DFT results

crystal; space group; case; theory; remark; cell volume per atom [A^3/atom]; expt.
ordered Sn0.5Ge1.5Pb; I-4m2, No. 119; -; DFT-PBE; -; 32.3; -
ordered Ge0.25Si0.75; P-3m1, No. 164; -; DFT-PBE; -; 21.1; -
Al4SbAs3; P-43m; -; DFT (r2SCAN); -; 24.4; -
B2NP; R3m, No. 160; ε_[0001] = +0.8%, uniaxial; rev-vdW-DF2; -; 8.9; -
Ba2ZrPbO6; P4/mmm; +1% uniaxial strain along [110]; PET-OMat-S+D3(BJ) (machine-learned potential); -; 15.6; -
sulvanite-type Cu3Se4Ta; -; -; PET-MAD-S 1.6 (machine-learned potential); -; 22.8; -
Sr2ZrTiO6; P4mm; -; rigid-ion Morse (force field); doubtful; 13.2; -
chromium molybdenum nitride (CrMoN2); P-3m1, No. 164; -; DFT-PBE; -; 9.1; -
wurtzite CdSe; P63mc, No. 186; -; PBE+D3; -; 28.7; volume 28.05 Å³/atom (diffraction)
hcp Ru; P63/mmc, No. 194; -; DFT (r2SCAN); -; 13.5; volume 13.57 Å³/atom (diffraction)
zinc-blende OSr; -; -; DFT (LDA); -; 20.7; OSr (Fm-3m): volume 17.18 Å³/atom (diffraction)
scandium copper aluminum oxide (ScCu2AlO4); C2/m, No. 12; -; SevenNet-0+D3(BJ) (machine-learned potential); -; 11.4; -
Ca2Cl2CuO2; I4/mmm, No. 139; +2% (001) biaxial strain; DFT (LDA); -; 15.1; unstrained Ca2Cl2CuO2 (I4/mmm): volume 15.99 Å³/atom (diffraction)
Ti-Mo-Fe compound Ti2MoFe; P2/m, No. 10; -; MACE-MPA-0 (machine-learned potential); -; 14.8; -
As2CuI2Ir; P21/c, No. 14; pressure: 4 GPa; PBE+D3(BJ); -; 20.4; -
Pd2GeSi; Pmn21; -; DFT-PBEsol; -; 15.2; -